| Compound | Symmetry | Case | experiment | Theory | Remark | Result |
|---|---|---|---|---|---|---|
| tetragonal intermetallic Pt2CuAl4 | #139 | - | - | EAM (force field) | without LO-TO splitting | highest zone-center phonon 298 cm⁻¹ |
| monoclinic intermetallic Au4Ni3 | #8 | - | - | PET-OMat-S (machine-learned potential) | - | formation energy 0.09 eV per atom |
| tetragonal intermetallic Ta2Ir | #139 | +1% uniaxial strain parallel to [001] | - | r2SCAN | - | mean transverse strain -0.384 % |
| tetragonal zirconium ruthenium germanide Zr2RuGe2 | #127 | - | - | r2SCAN | - | formation energy -0.82 eV per atom |
| orthorhombic strontium vanadium oxide SrV10O15 | #64 | +1% uniaxial strain parallel to [010] | - | HSE06 | doubtful | computed band gap 0.41 eV |
| rhombohedral mercury(II) sulfide | #160 | - | HgS (P3121): formation enthalpy = -58.2 kJ/mol (298 K, red form) | AM05 | - | formation energy -0.28 eV per atom |
| trigonal In2PAs | #164 | ordered P-3m1 structure with 12% unlike-atom pairs | - | PBEsol | - | formation energy 0.02 eV per atom |
| tetragonal intermetallic Zr4Ti4CdAg3 | #107 | - | - | SevenNet-l3i5 (machine-learned potential) | - | formation energy -0.10 eV per atom |
| orthorhombic intermetallic ThBi | #74 | - | - | HSE06 | - | computed band gap 0.00 eV |
| cubic CoPO | #198 | - | - | PET-OMAD-S (machine-learned potential) | - | longitudinal speed of sound in a polycrystal 7.596 km/s; transverse speed of sound in a polycrystal 4.262 km/s; elastic Debye temperature 651.7 K |
| La2NiGa4Ge2 | I4/mmm | - | - | r2SCAN | - | density of states within about 0.2 eV of the Fermi level 0.458 states/eV per atom |
| D019 WCo3 | P63/mmc | - | - | PBEsol+DMFT | - | largest lasting moment of a d shell in the paramagnet 0.217 μB; largest instantaneous moment of a d shell 1.454 μB; mass enhancement of the quasiparticles 1.494 |
| cubic intermetallic MnNiZn6 | #225 | - | - | r2SCAN | not the ground state | density of states within about 0.2 eV of the Fermi level 0.461 states/eV per atom; spin polarisation near the Fermi level -18.86 %; largest spin moment on one atom 3.216 μB |
| rhombohedral CdZnSSe | #160 | - | Cd0.5Zn0.5S0.5Se0.5 (wurtzite, P63mc): band gap = 2.43 eV (film, 300 K, optical transmission) | PBEsol | - | computed band gap 0.71 eV |
| tetragonal intermetallic CrRh12Zn3 | #123 | - | - | PET-OMat-S (machine-learned potential) | - | bulk modulus 202 GPa |
| monoclinic Zn3Hg5Se4Te4 | #8 | ordered P1 structure with 50% unlike-atom pairs | - | HSE06 | doubtful: it includes the strain energy of another functional's geometry | energy relative to the Cm order with 58% unlike pairs 3.252 meV/atom |
| tetragonal SiSn | #91 | sheared by +5.4% between the [100] and [001] axes | - | SG4 | - | energy relative to the unstrained cell 8.896 meV/atom; shear stress 2.015 GPa |
| trigonal ruthenium cobalt lead oxide RuCoPbO6 | #149 | -0.75% uniaxial strain parallel to [0001] | - | r2SCAN | - | density of states within about 0.2 eV of the Fermi level 0.297 states/eV per atom; spin polarisation near the Fermi level 75.45 %; largest spin moment on one atom 1.150 μB |
| cubic Pb3SiO | #221 | - | - | r2SCAN | - | formation energy -0.05 eV per atom |
| trigonal RuNb3C2N2 | #156 | - | - | HSE06 | - | density of states within about 0.2 eV of the Fermi level 0.308 states/eV per atom |
| Cs2AgBiCl6 double perovskite | Fm-3m | - | - | SCAN+rVV10 | - | electron effective mass 0.37 electron masses |
| tetragonal strontium mercury germanide Sr2HgGe | #123 | ordered P4/mmm structure with 67% unlike-atom pairs | - | r2SCAN | - | refractive index at 193 nm 1.018 |
| monoclinic intermetallic Ni7Ga3 | #12 | - | - | HSE06 | - | formation energy -0.30 eV per atom |
| Ga2AlP3 | Cm | at 4 GPa | - | r2SCAN | doubtful | electron effective mass 0.29 electron masses |
| AlB2-type tantalum diboride | #191 | - | - | LDA | - | density of states within about 0.2 eV of the Fermi level 0.314 states/eV per atom; mean Fermi velocity 9.181 10⁵ m/s |
| A15 V3Au | #223 | - | - | r2SCAN+rVV10 | - | formation energy -0.08 eV per atom |
| monoclinic In5N3As2 | #5 | - | - | r2SCAN+D3(BJ)-ATM+SOC | - | formation energy -0.10 eV per atom |
| Zr2CoNiSi2 | C2/m | -1.5% uniaxial strain along [100] | - | r2SCAN | - | density of states within about 0.2 eV of the Fermi level 0.517 states/eV per atom; energy relative to the unstrained cell 3.034 meV/atom; uniaxial stress, positive in tension -4.523 GPa |
| orthorhombic intermetallic Mo2RhPt | #65 | - | - | PBEsol | - | formation energy -0.25 eV per atom |
| Na2SnF6 | P-31m | - | - | MS-B86bl | - | electron effective mass 0.73 electron masses |
| IrIn6O12 | R-3 | +1% uniaxial strain along [0001], other dimensions held | - | r2SCAN | - | computed band gap 0.00 eV |
| monoclinic C2F6Zn | #14 | P = 2 GPa | - | rVV10 | doubtful | hole mass (harmonic mean over directions) 3.310 m_e |